Calculated properties

We ran an optimally tuned hybrid with spin-orbit coupling on calcium pyroarsenate (Ca2As2O7) (P41212) and found that its calculated energy gap is 7.01 eV.

When PbYIO6 (P-31c) is calculated with r²SCAN+rVV10, the calculated energy gap is 2.32 eV.

We ran DFT-r2SCAN on KMg6AlGe3O13(OH)F (P1) and found that its calculated energy gap is 3.21 eV.

We ran r²SCANh on Ca16La7BeSb8O48 (P1) and found that its calculated energy gap is 0.00 eV.

We ran DFT-r2SCAN on intermetallic Pt2TlIn (P-6m2) and found that its calculated energy gap is 0.00 eV.

We ran DFT-r2SCAN on CaMgTiO4 (Pnma) and found that its calculated energy gap is 5.20 eV.

We ran HSEsol on Sc23RhTe12S24 (Pmm2) and found that its calculated energy gap is 1.50 eV.

We ran DFT-r2SCAN on CuCrO4 (Cmcm) and found that its calculated energy gap is 0.70 eV.

In experiments on La2O3 (P-3m1), the band gap is 5.5 eV (optical edge). We ran DFT-r2SCAN on lanthana (La2O3) (R-3m) and found that its calculated energy gap is 4.12 eV.

When KS9 (C2) is calculated with DFT-HSE06, the calculated energy gap is 2.49 eV.

When intermetallic VMn4Co14 (P-1) is calculated with DFT-r2SCAN, the calculated energy gap is 0.00 eV.

When AsTe3 (R-3) is calculated with DFT-HSE06, the calculated energy gap is 0.00 eV.

We ran r²SCANh on La8Ta7PO32 (P1) and found that its calculated energy gap is 4.56 eV.

When the lanthanum carbide La4C (Pm-3m) (nonmagnetic calculation) is calculated with DFT-r2SCAN, the calculated energy gap is 0.00 eV.

We ran DFT-HSE06 on CsAlSi3As4 (P2) and found that its calculated energy gap is 1.71 eV.

We ran DFT-HSE06 on FeSi22O44(PO4) (P1) and found that its calculated energy gap is 5.18 eV.